First-principles data

We ran r²SCAN+SOC on Rh substituting for P in Ag3PS4 (Pmn21) (1 in 4) and found that its computed widest DOS gap near the Fermi level EF is 0.570 eV and its computed HOMO-LUMO gap is 0.570 eV. As measured, undoped Ag3PS4 (Pmn21) has an optical gap of 2.43 eV (at room temperature, by diffuse reflectance).
We ran DFT-PBEsol on the MgCo5Ga4 (101) surface (P4/mmm, no. 123) (11.2 Å slab) and found that its maximum spin magnetic moment on a single atom is 1.586 Bohr magnetons.
We ran DFT-PBEsol on the (110) surface of Ta4Al5 (I4/mmm) (12.5 Å film) and found that its γ_surf is 2.60 J/m².
When Y2HfGa2 (P4/mbm) is calculated with DFT-PBEsol (remark: without LO-TO splitting), the top zone-centre optical mode is 215 cm-1.
When the CaInClBr2 (100) surface (Cmcm, no. 63) (8.5 Å slab) is calculated with DFT (LDA), the VBM depth below vacuum is 5.97 eV.
We ran PET-OMat-S (machine-learned potential) on SrAu2Ga2Sn (P-3m1, no. 164) and found that its second-order elastic constant C44 is 14.36 GPa, its ν_VRH is 0.367, its polycrystalline longitudinal sound velocity is 2.819 km/s, its polycrystalline transverse sound velocity is 1.292 km/s and its θD from the mean sound velocity is 152.2 K.
We ran MACE-MPA-0 (machine-learned potential) on CaZnTeO5 (C2/c, no. 15) and found that its average volume per atom is 13.6 Å^3/atom.
When Bi4Se3SCl4 (Pm, no. 6) is calculated with vdW-DF-C09, the me* is 0.32 m_e.
We ran MS-PBEl on the point defect Co_Ni in ZrNiB4 (Cmmm, no. 65) (1/4 substitution) and found that its density of states within about 0.4 eV of the Fermi energy is 0.303 states/eV per atom.
When the IrCoGa2 (110) surface (P4/mmm, no. 123) (6.3 Å slab) is calculated with DFT-PBEsol, the γ_surf is 1.64 J/m².
When the (100) surface of La5IrGa2 (Pbam) (7.9 Å film) is calculated with DFT-HSE06, the computed VBM–CBM gap is 0.00 eV.
We ran DFT (LDA) on the neutral point defect Sb_Al (next to 2 As and 2 Sb) in Al3AsSb2 (I-4m2, no. 119) (54-site supercell, all Δμ = 0 relative to the elemental phases) (remark: doubtful: it includes the strain energy of another functional's geometry) and found that its formation energy is 1.70 eV.
When the neutral point defect V_Se (site 5 of 8) in Cd4HgZn3Se8 (Cm, no. 8) (supercell of 32 atoms) is calculated with DFT (LDA), the computed widest DOS gap near the Fermi level EF is 0.595 eV and the computed HOMO-LUMO gap is 0.595 eV.
We ran r²SCAN-L on the point defect P_Se in CuAl2Se4 (P-42m, no. 111) (1/16 substitution) (remark: doubtful: it includes the strain energy of another functional's geometry) and found that its substitution energy E_sub is 1.29 eV.
When Te substituting for Se (next to 1 Ag, 2 Sc and 1 Zr) in ScAgZrSe4 (Imma) (1 in 32) is calculated with optB86b-vdW (remark: doubtful: it includes the strain energy of another functional's geometry), the substitution energy E_sub is 0.83 eV.
We ran HSEsol on a neutral B interstitial in W3MoN4 (Pmn21) (32-atom cell) and found that its density of states within about 0.4 eV of the Fermi energy is 0.316 states/eV per atom.
We ran GW (G₀W₀@r²SCAN) on the neutral point defect V_Se (next to 1 Cd and 3 Hg) in Cd3Hg2Se2Te3 (Cm, no. 8) (supercell of 30 atoms) and found that its computed widest DOS gap near the Fermi level EF is 1.271 eV and its computed HOMO-LUMO gap is 1.271 eV.
We ran DFT (LDA) on the neutral point defect V_Cs in Cs2AsBr5 (I4mm, no. 107) (32-site supercell, all Δμ = 0 relative to the elemental phases) (remark: doubtful: it includes the strain energy of another functional's geometry) and found that its formation energy is 4.75 eV.
We ran HISS on the YAgAl4Ge2 (11-20) surface (R-3m, no. 166) (8.4 Å slab) and found that its density of states within about 0.2 eV of the Fermi energy is 0.245 states/eV per atom.
When Er substituting for Sn in ilmenite CdSnO3 (R-3) (1 in 8) is calculated with DFT-r2SCAN (remark: doubtful), the computed widest DOS gap near the Fermi level EF is 0.928 eV. When undoped CdSnO3 (ilmenite, R-3) is measured, the band gap is 3.07 eV.
When the (100) surface of Sr2MgBi2 (Cmc21) (9.7 Å film) is calculated with DFT (LDA), the E_vac − E_CBM is 3.59 eV.
When the neutral point defect Hf_In in HfFeRhIn (F-43m, no. 216) (supercell of 32 atoms) is calculated with DFT-r2SCAN, the density of states within about 0.4 eV of the Fermi energy is 0.491 states/eV per atom.
When the (010) surface of SrAuSbTe3 (P21/m) (4.4 Å film) is calculated with DFT-HSE06, the computed VBM–CBM gap is 1.43 eV.
When Cl substituting for Se (next to 4 Ca) in BaCa2MgSe4 (Cmcm) (1 in 16) is calculated with DFT-PBEsol, the computed widest DOS gap near the Fermi level EF is 1.903 eV and the computed HOMO-LUMO gap is 0.000 eV.